{"formula": "orthorhombic Al2Be3Y", "sg": "Cmmm", "xc": "r2SCAN", "volume [Å³ per atom]": 14.2}
{"formula": "TlSbTe2", "sg": "P63/mmc", "xc": "r2SCAN", "volume [Å³ per atom]": 34.8, "lab value": "TlSbTe2 (R-3m): volume 32.93 Å³/atom (diffraction)"}